Simulation summary

formula & symmetry & functional & volume [Å³/atom] & experiment \\
\hline
HFeSe2 & Pnma & SevenNet-0 (machine-learned potential) & 15.6 & - \\
SiC & Cm & Tersoff (force field) & 11.1 & SiC (R3m): volume = 10.33 Å³/atom (diffraction) \\
BeCd$_4$Se$_2$Te$_3$ & Cm & r2SCAN & 29.8 & - \\
In2GaP3 & P3m1 & PBEsol & 23.6 & - \\